1. InPdPtLa(11-20) surface (#187), 4.6 Å thin film: DFT (PBEsol) workfunction 3.5 eV
2. YCa6Se8 (#225), H_{i}^0, 30-atom supercell, elemental reference states: DFT (PBEsol) ΔE_f -0.4 eV
3. PuOCl(100) surface (#129), 9.8 Å thin film: PBEsol+U+SOC (remark: doubtful: the run may have ended in a false, metastable or unconverged electronic or spin state) ionization energy 4.4 eV
4. ScIn2N3 (P3m1): TASK CBM effective mass 0.19 m_e
5. Hf3Si2(100) surface (#127), 14.0 Å thin film: r2SCAN meta-GGA workfunction 3.9 eV
6. GaIn5PSb5 (#8), V_{In}^0 (site 1 of 5), 36-atom supercell, elemental reference states: optB88-vdW (remark: doubtful: it includes the strain energy of another functional's geometry) ΔE_f 1.4 eV
7. RuNi2Al3 (P4/mmm), (101) surface, 8.4 Å film: HSE06 hybrid DFT DOS within ~0.2 eV of E_F 0.312 states/eV per atom
8. orthorhombic ZrCaO3, Ru_{Zr}, site fraction 1/8: HSE06 hybrid DFT calculated largest gap near E_F 2.181 eV, calculated E_gap (HOMO-LUMO) 2.181 eV, net spin magnetization integrated over the cell 2 μ_B, max. atomic spin moment m_s 1.323 μ_B
9. AgBaSi(001) surface (#198), 10.2 Å thin film: r2SCAN meta-GGA mean nearest-neighbour (NN) spacing 2.744 Å, geometric slab thickness excluding atomic radii 8.995 Å, smallest interatomic separation 2.404 Å
10. CrInCuS4 (#74), V_{In}^0, 28-atom supercell, elemental reference states: MACE-MPA-0 (machine-learned potential) ΔE_f 3.6 eV
11. ScSeS (#2): DFT (PBEsol) cell volume per atom 20 Å³/atom
12. AlFeSr2O6 (#123): PBEsol+DMFT largest paramagnetic-state d-shell local moment at long times 3.037 μ_B, largest equal-time local magnetic moment of any d shell 3.285 μ_B
13. IrWHf2O8(010) surface (#35), 10.2 Å thin film: HSE06 hybrid DFT DOS within ~0.2 eV of E_F 0.157 states/eV per atom
14. Ti2IrSi2 (P4/mbm): HSE06 hybrid DFT DOS within ~0.2 eV of E_F 0.325 states/eV per atom
15. Na3TeF (Pm-3m), I substituting for Te, 1 in 8: r2SCAN meta-GGA (remark: doubtful) substitutional energy 1.7 eV
16. SnZn4Au3Ca2 (#21): GAM DOS within ~0.4 eV of E_F 0.404 states/eV per atom
17. Co5CuGa4 (P4/mmm), (110) surface, 6.0 Å film: HSE06 hybrid DFT (remark: doubtful: it includes the strain energy of another functional's geometry) surface formation energy 0.8 J/m2
18. Al4PtRh3(110) surface (#123), 4.1 Å thin film: r2SCAN+SOC workfunction 4.8 eV
19. 1T-PdS2: rVV10 cell volume per atom 18 Å³/atom [lab value: PdS2 (Pbca): volume = 18.99 Å³/atom (diffraction)]
20. β-HgS, Zr_{Hg}, dopant: Zr, 6.25%: HSE06 hybrid DFT calculated largest gap near E_F 0.532 eV, calculated E_gap (HOMO-LUMO) 0.000 eV [lab value: HgS (F-43m): optical gap = 0.54 eV (film, absorption edge from transmission and reflection)]
21. Co7Zr4Ge6 (#229): rMS-RPBEl DOS within ~0.4 eV of E_F 0.549 states/eV per atom
22. AlGa2BAs4 (#8), C_{As} (site 1 of 4), site fraction 1/36: r2SCAN meta-GGA a-axis lattice constant 12.72 Å, lattice constant b 3.807 Å, lattice constant c 6.694 Å, average bond length at the dopant site (4 nearest neighbors) 1.997 Å, volumetric strain based on volume per atom -1.772 %
23. Al4Ga2P3As3 (#156), Hg_{Al} (site 4 of 4), site fraction 1/16: DFT (PBEsol) (remark: doubtful: the moment doesn't fit the electron count, so bands are partly filled on this k-mesh) net spin magnetization integrated over the cell 0.555 μ_B, max. atomic spin moment m_s 0.062 μ_B
24. SrCaZnPAs (Cmc21): r2SCANh calculated largest gap near E_F 1.589 eV, calculated E_gap (HOMO-LUMO) 1.589 eV
25. ZnRbP(11-20) surface (#194), 6.1 Å thin film: r2SCAN+D4 electron affinity 2.4 eV
26. TaMo (C2/m), (100) surface, 11.9 Å film: EAM (force field) surface formation energy 2.6 J/m2
27. Cu4Mn3Ge2, film with its surfaces parallel to the (10-10) planes, ≈12-Å-thick layer with the outermost Cu substituted by Au, indices in the ordered crystal's lattice basis: HSE06 hybrid DFT DOS within ~0.2 eV of E_F 0.285 states/eV per atom, spin polarisation in the vicinity of the Fermi level -12.49 %, max. atomic spin moment m_s 4.111 μ_B
28. Cu3SbTe4(100) surface (#121), 6.0 Å thin film: r2SCAN meta-GGA mean nearest-neighbour (NN) spacing 2.594 Å, geometric slab thickness excluding atomic radii 6.209 Å, smallest interatomic separation 2.534 Å
29. SnAu3Pd4(100) surface (#139), 4.2 Å thin film: r2SCAN meta-GGA workfunction 4.9 eV
30. Zr3GaO (Cmcm), neutral Ga-on-Zr antisite (15-fold site), 30-atom cell: r2SCAN meta-GGA (remark: doubtful: a label or description may not fit the structure that was computed) average outward breathing displacement of the defect's nearest neighbours 0.282 Å
31. Ga3Al2N2P3 (Cm), (010) surface, 7.1 Å film: r2SCAN meta-GGA calculated band gap 2.1 eV
32. Sn5SrTe6(010) surface (#12), 13.5 Å thin film: HSE06 hybrid DFT electron affinity 4.1 eV